{"compound": "hcp Y", "space_group": "P63/mmc", "system": "neutral Y interstitial, 36-atom cell, from the pure elements", "method": "r2SCAN", "formation energy E_f [eV]": 2.41}
{"compound": "Sc4Sb3AsSe8Te4", "space_group": "R3m", "method": "PBE+D3(BJ)", "electron effective mass [m₀]": 0.44}
{"compound": "(010) Ta2O5 surface", "space_group": "Cmmm", "system": "slab thickness = 12.9 Å", "method": "MACE-MPA-0 (machine-learned potential)", "surface energy [J/m²]": 0.69}
{"compound": "(0001) MnZn3 surface", "space_group": "P63/mmc", "system": "slab thickness = 8.7 Å", "method": "PBE", "remark": "doubtful", "electronic DOS in a window of about ±0.2 eV centered on the Fermi energy [states/eV per atom]": 0.456, "spin polarization near EF [%]": -4.31}
{"compound": "(110) L10 PtFe surface", "system": "slab thickness = 9.5 Å", "method": "PBE", "electronic DOS in a window of about ±0.2 eV centered on the Fermi energy [states/eV per atom]": 0.877, "spin polarization near EF [%]": -47.94, "largest on-site spin moment [μB]": 3.102}
{"compound": "ordered W0.5Mo0.5O3", "space_group": "Pm", "system": "atomically thin sheet, 2-layer slab", "method": "r2SCAN", "remark": "doubtful", "electron affinity (EA) [eV]": 7.09}
{"compound": "TiSn3S4Te2Se2", "space_group": "Cm", "method": "PET-OMat-S (machine-learned potential)", "Hill-averaged shear modulus GH [GPa]": 14.81, "aggregate Young's modulus Y (VRH) [GPa]": 37.77, "maximum zone-centre phonon frequency ω_max of the modelled cell [cm⁻¹]": 314.3, "enthalpy of mixing ΔH_mix from the R3m end members TiSn3S4Te4 and TiSn3S4Se4 [meV per atom]": -5.624}
{"compound": "Ge2SSe", "space_group": "P21/m", "method": "optB86b-vdW", "V/N [A^3/atom]": 22.0}
{"compound": "ScInGa2N4", "space_group": "P1", "method": "PBEsol", "V/N [A^3/atom]": 13.0}
{"compound": "NiAg3", "system": "(111) surface slab, ≈9 Å thick, Ag → Pt substitution at the outermost Ag sites", "method": "LDA (VWN)", "electronic DOS in a window of about ±0.2 eV centered on the Fermi energy [states/eV per atom]": 1.248, "spin polarization near EF [%]": -55.62, "largest on-site spin moment [μB]": 0.506}
{"compound": "Ni6Ge2P", "space_group": "P-62m", "method": "r2SCAN", "electronic DOS in a window of about ±0.2 eV centered on the Fermi energy [states/eV per atom]": 0.217}
{"compound": "In6P4SbAs", "space_group": "P2", "method": "r2SCAN", "calculated widest band gap in the vicinity of the Fermi level [eV]": 0.472, "calculated HOMO-LUMO gap [eV]": 0.472}
{"compound": "(10-10) AuZn surface", "space_group": "P63/mmc", "system": "slab thickness = 10.5 Å", "method": "SevenNet-l3i5 (machine-learned potential)", "surface energy [J/m²]": 0.50}
{"compound": "NaTaO3", "space_group": "R3c", "method": "MACE-MPA-0 (machine-learned potential)", "E_f [eV/atom]": -2.81, "measured": "NaTaO3 (orthorhombic perovskite, Pnma): formation enthalpy = -1378 kJ/mol, or -2.856 eV/atom (powder, 298 K, oxide melt solution calorimetry with thermochemical cycle)"}
{"compound": "NaCl-type HfC", "method": "PBE", "remark": "doubtful", "electronic DOS in a window of about ±0.4 eV centered on the Fermi energy [states/eV per atom]": 0.140}
{"compound": "Ag", "space_group": "Fm-3m", "system": "(110) surface, 5.7 Å film", "method": "rev-vdW-DF2", "calculated Eg [eV]": 0.00, "measured": "bulk Ag (Fm-3m): band gap = 0 eV (a metal, no gap)"}